Crystal & Space group & Case & Theory & Result & experiment \\
\hline
As2GaIn & Aem2 & -1.5% axial strain in the [001] direction & r²SCAN & cell parameter a 8.390 Å; cell length b 8.367 Å; lattice parameter c 11.55 Å; crystal density 5.478 g cm⁻³; mean nearest-neighbor separation 2.496 Å; shortest center-to-vertex distance in the Ga coordination polyhedron 2.452 Å & - \\
Ga5Al3As4Sb4 & Cm & -1% uniaxial strain along [100] & LDA & cell parameter a 27.82 Å; cell length b 4.134 Å; lattice parameter c 7.154 Å; crystal density 5.067 g cm⁻³; mean nearest-neighbor separation 2.490 Å; shortest center-to-vertex distance in the Sb coordination polyhedron 2.552 Å & - \\
tetragonal OSZr & P4/nmm & - & r²SCAN & cell parameter a 3.601 Å; lattice parameter c 6.376 Å; crystal density 5.596 g cm⁻³; mean nearest-neighbor separation 2.381 Å; shortest center-to-vertex distance in the S coordination polyhedron 2.760 Å; maximum distance from S to its first-shell neighbors 3.029 Å & OSZr (cubic, P213): density = 4.87 g/cm³ \\
MoSe4W & P-3m1 & -1% axial strain in the [11-20] direction & PBE+D3(BJ) & cell parameter a 3.276 Å; lattice parameter c 25.56 Å; crystal density 8.380 g cm⁻³; mean nearest-neighbor separation 2.527 Å; shortest center-to-vertex distance in the W coordination polyhedron 2.531 Å; maximum distance from W to its first-shell neighbors 2.538 Å & - \\
S8SnTi2Zr & C2/m & +1.5% axial strain in the [100] direction & PBE+D3(BJ) & cell parameter a 23.66 Å; cell length b 3.516 Å; lattice parameter c 6.099 Å; crystal density 3.803 g cm⁻³; mean nearest-neighbor separation 2.489 Å; shortest center-to-vertex distance in the Zr coordination polyhedron 2.532 Å & - \\
Hf3O8Ti & C222 & under biaxial strain of +1% in the (001) plane & GGA-PBE & cell parameter a 5.643 Å; cell length b 10.50 Å; lattice parameter c 5.526 Å; crystal density 7.214 g cm⁻³; mean nearest-neighbor separation 2.019 Å; shortest center-to-vertex distance in the Ti coordination polyhedron 1.975 Å & - \\
S2Zr & - & sheet & r²SCAN & cell parameter a 3.688 Å; mean nearest-neighbor separation 2.568 Å; distance between the outermost atomic planes 2.872 Å & - \\
C2Ge2HfSi3 & P3m1 & at 6 GPa & rev-vdW-DF2 & cell parameter a 3.011 Å; lattice parameter c 14.84 Å; crystal density 6.157 g cm⁻³; mean nearest-neighbor separation 2.122 Å & - \\
SmCoSn2 & Cmcm & - & GGA-PBE & cell parameter a 4.483 Å; cell length b 16.89 Å; lattice parameter c 9.412 Å & - \\
FeNi & P4/nmm & under biaxial strain of -1% in the (110) plane & GGA-PBE & cell parameter a 2.503 Å; lattice parameter c 7.200 Å; crystal density 8.435 g cm⁻³; mean nearest-neighbor separation 2.484 Å; maximum distance from Fe to its first-shell neighbors 2.609 Å; lattice strain Δd/d_0 of the (110) planes 1.559 % & unstrained FeNi (tetrataenite, P4/mmm): density = 8.28 g/cm³ \\
HfZr2NbN4 & Cmmm & +2.25% biaxial strain in the (001) plane & GGA-PBEsol & cell parameter a 6.509 Å; cell length b 9.195 Å; lattice parameter c 3.126 Å; crystal density 9.050 g cm⁻³; mean nearest-neighbor separation 2.249 Å; shortest center-to-vertex distance in the Nb coordination polyhedron 2.287 Å & - \\
La2FeAlO6 & C2/m & - & GGA-PBE & cell parameter a 9.549 Å; cell length b 5.501 Å; lattice parameter c 5.556 Å; crystal density 6.371 g cm⁻³; mean nearest-neighbor separation 2.033 Å; β angle of the conventional unit cell 125.4 ° & - \\
C5Hf3W3 & Cm & under biaxial strain of +1% in the (001) plane & r²SCAN & cell parameter a 5.530 Å; cell length b 9.561 Å; lattice parameter c 5.471 Å; crystal density 14.00 g cm⁻³; mean nearest-neighbor separation 2.127 Å; shortest center-to-vertex distance in the W coordination polyhedron 2.063 Å & - \\
As2S3 & P-1 & -1.5% uniaxial strain along [100] & PBE+D3(BJ) & cell parameter a 5.721 Å; cell length b 8.621 Å; lattice parameter c 9.975 Å; crystal density 3.473 g cm⁻³; mean nearest-neighbor separation 2.281 Å; shortest center-to-vertex distance in the S coordination polyhedron 2.272 Å & As2S3 (P-1): a = 5.758, b = 8.717, c = 10.268 Å (single crystal, single-crystal X-ray diffraction, on the paper's own axes); unstrained As2S3 (orpiment, P21/c): density = 3.49 g/cm³ (specific gravity) \\
WMoSe2Te2 & P21/m & +1.5% uniaxial strain along [100] & PBE+D3(BJ) & cell parameter a 6.352 Å; cell length b 3.288 Å; lattice parameter c 13.19 Å; crystal density 8.471 g cm⁻³; mean nearest-neighbor separation 2.611 Å; shortest center-to-vertex distance in the Se coordination polyhedron 2.500 Å & - \\
TiVGe2 & Pmmm & at 3 GPa & GGA-PBEsol & cell parameter a 3.479 Å; cell length b 3.734 Å; lattice parameter c 4.455 Å; crystal density 7.004 g cm⁻³; mean nearest-neighbor separation 2.552 Å; shortest center-to-vertex distance in the Ge coordination polyhedron 2.552 Å & - \\
LiVF4 & I41/a & spins ferromagnetic & GGA-PBEsol & cell parameter a 4.849 Å; lattice parameter c 9.723 Å; crystal density 3.889 g cm⁻³; mean nearest-neighbor separation 1.945 Å & - \\
NiO8Pb2V2 & P21/m & - & PBE+U & cell parameter a 7.530 Å; cell length b 6.470 Å; lattice parameter c 8.964 Å; β angle of the conventional unit cell 112.4 ° & - \\
antiperovskite Cr3GaN & - & - & GGA-PBEsol & cell parameter a 3.777 Å; crystal density 7.385 g cm⁻³; mean nearest-neighbor separation 2.045 Å & a = 3.876 Å (perovskite) \\
CSi3 & R3m & at 5 GPa & GGA-PBEsol & cell parameter a 3.241 Å; lattice parameter c 18.00 Å; crystal density 2.930 g cm⁻³; mean nearest-neighbor separation 1.994 Å; shortest center-to-vertex distance in the Si coordination polyhedron 1.891 Å; maximum distance from Si to its first-shell neighbors 2.319 Å & - \\
Na2NbO6Ta & Pmm2 & at 12 GPa & r²SCAN & cell parameter a 3.867 Å; cell length b 7.734 Å; lattice parameter c 3.908 Å; crystal density 5.907 g cm⁻³; mean nearest-neighbor separation 2.035 Å; shortest center-to-vertex distance in the O coordination polyhedron 1.846 Å & - \\
MgO4Zn3 & Amm2 & -1.6% axial strain in the [010] direction & r²SCAN & cell parameter a 3.222 Å; cell length b 6.350 Å; lattice parameter c 9.218 Å; crystal density 5.009 g cm⁻³; mean nearest-neighbor separation 1.965 Å; shortest center-to-vertex distance in the O coordination polyhedron 1.956 Å & - \\
Er11Fe4P6 & C2/m & - & GGA-PBE & cell parameter a 17.07 Å; cell length b 3.947 Å; lattice parameter c 13.01 Å; β angle of the conventional unit cell 104.6 ° & - \\
Al4As3Sb & R3m & +2% biaxial strain in the (0001) plane & GGA-PBE & cell parameter a 4.224 Å; lattice parameter c 40.25 Å; crystal density 3.640 g cm⁻³; mean nearest-neighbor separation 2.514 Å; shortest center-to-vertex distance in the Sb coordination polyhedron 2.635 Å; maximum distance from Sb to its first-shell neighbors 2.686 Å & - \\
BiFe2O6Ti & R3 & at 12 GPa & GGA-PBE & cell parameter a 5.253 Å; lattice parameter c 13.71 Å; crystal density 7.062 g cm⁻³; mean nearest-neighbor separation 1.975 Å; shortest center-to-vertex distance in the Fe coordination polyhedron 1.946 Å; maximum distance from Fe to its first-shell neighbors 2.112 Å & - \\
Ba2SrTi3O9 & Cmmm & - & r²SCAN & cell parameter a 5.618 Å; cell length b 16.84 Å; lattice parameter c 3.969 Å; crystal density 5.749 g cm⁻³; mean nearest-neighbor separation 2.142 Å; shortest center-to-vertex distance in the Ti coordination polyhedron 1.971 Å & - \\
Co2Mn & P-3m1 & +1% axial strain in the [1-100] direction & GGA-PBEsol & cell parameter a 2.438 Å; lattice parameter c 5.948 Å; crystal density 9.432 g cm⁻³; mean nearest-neighbor separation 2.406 Å; shortest center-to-vertex distance in the Co coordination polyhedron 2.406 Å; maximum distance from Co to its first-shell neighbors 2.473 Å & - \\
rhombohedral KNbO3 & - & -1% axial strain in the [11-20] direction & GGA-PBEsol & cell parameter a 5.665 Å; lattice parameter c 6.957 Å; crystal density 4.674 g cm⁻³; mean nearest-neighbor separation 2.068 Å; shortest center-to-vertex distance in the Nb coordination polyhedron 1.875 Å; maximum distance from Nb to its first-shell neighbors 2.171 Å & unstrained KNbO3 (Amm2): density = 4.59 g/cm³ (298 K) \\
BaMnSb2 & I4/mmm & -1.5% uniaxial strain along [110] & r²SCAN & cell parameter a 4.451 Å; lattice parameter c 24.86 Å; crystal density 5.876 g cm⁻³; mean nearest-neighbor separation 3.055 Å; shortest center-to-vertex distance in the Mn coordination polyhedron 2.765 Å; maximum distance from Mn to its first-shell neighbors 2.765 Å & unstrained BaMnSb2 (D023, I4/mmm): a = 4.53, c = 24.34 Å \\
MnO6Pb2Ti & P4/mmm & - & GGA-PBE & cell parameter a 3.937 Å; lattice parameter c 7.806 Å; crystal density 8.416 g cm⁻³; mean nearest-neighbor separation 2.101 Å & - \\
AlN3Ti4 & P63/mmc & under biaxial strain of -2% in the (0001) plane & GGA-PBEsol & cell parameter a 2.905 Å; lattice parameter c 23.51 Å; crystal density 5.034 g cm⁻³; mean nearest-neighbor separation 2.147 Å; shortest center-to-vertex distance in the Ti coordination polyhedron 2.032 Å; maximum distance from Ti to its first-shell neighbors 2.101 Å & unstrained AlN3Ti4 (413 MAX phase, P63/mmc): a = 2.988, c = 23.372 Å; unstrained AlN3Ti4 (P63/mmc): density = 4.6 g/cm³ (polycrystal, under 1 vol% TiN) \\
2H-S2Sn & - & -1% axial strain in the [1-100] direction & PBE+D3(BJ) & cell parameter a 3.642 Å; lattice parameter c 5.819 Å; crystal density 4.514 g cm⁻³; mean nearest-neighbor separation 2.570 Å; shortest center-to-vertex distance in the S coordination polyhedron 2.570 Å; maximum distance from S to its first-shell neighbors 2.583 Å & unstrained S2Sn (CdI2 type, P-3m1): a = 3.639, c = 5.884 Å; unstrained S2Sn (berndtite, P-3m1): density = 4.5 g/cm³ (synthetic) \\